Calculated properties

We ran GGA-PBEsol on Nb2Ni (I4/mcm) and found that its DOS near EF (about ±0.2 eV) is 1.182 states/eV per atom.

When monoclinic Pt3ReS8 (C2/m, monoclinic) is calculated with r²SCAN+rVV10, the mean atomic volume is 18.5 A^3/atom.

We ran GGA-PBEsol on cubic Cu3La3Sb4 (I-43d, cubic) (P = 6 GPa) and found that its 50th-percentile optical transition energy is 2.155 eV.

We ran r²SCAN+SOC on Zr2AuAl (I4/mmm) and found that its DOS near EF (about ±0.2 eV) is 0.895 states/eV per atom.

When monoclinic Au6PdCr (C2/m, monoclinic) is calculated with PBEsol+DMFT, the calculated band gap Eg is 0.00 eV.

We ran rSCAN on tetragonal OsO4 (I-42m, tetragonal) (P = 4 GPa) and found that its directionally averaged hole effective mass (harmonic mean) is 3.720 m_0.

When Sc3SnO2 (P63/mmc) is calculated with SevenNet-l3i5 (machine-learned potential), the second-order elastic constant C44 is 73.51 GPa, the isotropic Poisson ratio (VRH) is 0.290, the polycrystalline longitudinal sound velocity is 6.256 km s⁻¹, the transverse wave speed cT in a polycrystalline solid is 3.402 km s⁻¹ and the Debye temperature from elastic constants is 452.1 K.

We ran r²SCAN on tetragonal SnPbGa2Rb2 (P4mm, tetragonal) and found that its mean atomic volume is 33.4 A^3/atom.

When Co2WSi3 (P-4m2) is calculated with GGA-PBEsol (remark: doubtful: the gap is so narrow that the bands may be crossed or inverted), the calculated band gap Eg is 0.09 eV.

We ran r²SCAN on tetragonal CoFe6Si (P4/mmm, tetragonal) (remark: doubtful: it includes the strain energy of another functional's geometry) and found that its heat of formation is -0.11 eV atom⁻¹.

We ran MACE-MPA-0 (machine-learned potential) on trigonal Mn2Cd2SeTe3 (P3m1, trigonal) and found that its shear modulus (VRH average) is 12.58 GPa, its E_VRH is 33.97 GPa, its second-order elastic constant C11 is 57.95 GPa, its second-order elastic constant C12 is 33.01 GPa, its second-order elastic constant C13 is 24.57 GPa and its second-order elastic constant C33 is 60.60 GPa.

When C4H5BrClN3 (P-1) (+4.5% biaxial strain in the (001) plane) is calculated with r²SCAN+D3(BJ), the mean atomic volume is 12.4 A^3/atom. Measurements on unstrained C4H5BrClN3 (P-1) find a volume of 11.97 Å³/atom (158 K, diffraction).

When beta-FeSi2 (P = 4 GPa) is calculated with OFR2, the calculated smallest valence-to-conduction band gap at the same k-point is 0.968 eV. In the lab, FeSi2 (Cmce) at ambient pressure shows a smallest direct gap of 0.83 eV.

When orthorhombic AlCuAgPt (Pmmm, orthorhombic) is calculated with DFT-LDA, the DOS near EF (about ±0.2 eV) is 0.377 states/eV per atom and the ⟨vF⟩ is 7.005 10⁵ m/s.

We ran TASK on tetragonal Nb2FeO6 (P42/mnm, tetragonal) and found that its max. atomic spin moment ms is 3.816 μB. Measurements on Nb2FeO6 (Pbcn) find an ordered moment of 3.87 μB (for Fe, 4.2 K).

We ran MACE-MPA-0 (machine-learned potential) on tetragonal Al2CuO4 (P-42m, tetragonal) and found that its heat of formation is -2.27 eV atom⁻¹. In experiments on Al2CuO4 (Fd-3m), the formation enthalpy is -1823 kJ/mol, or -2.6984 eV/atom (298 K).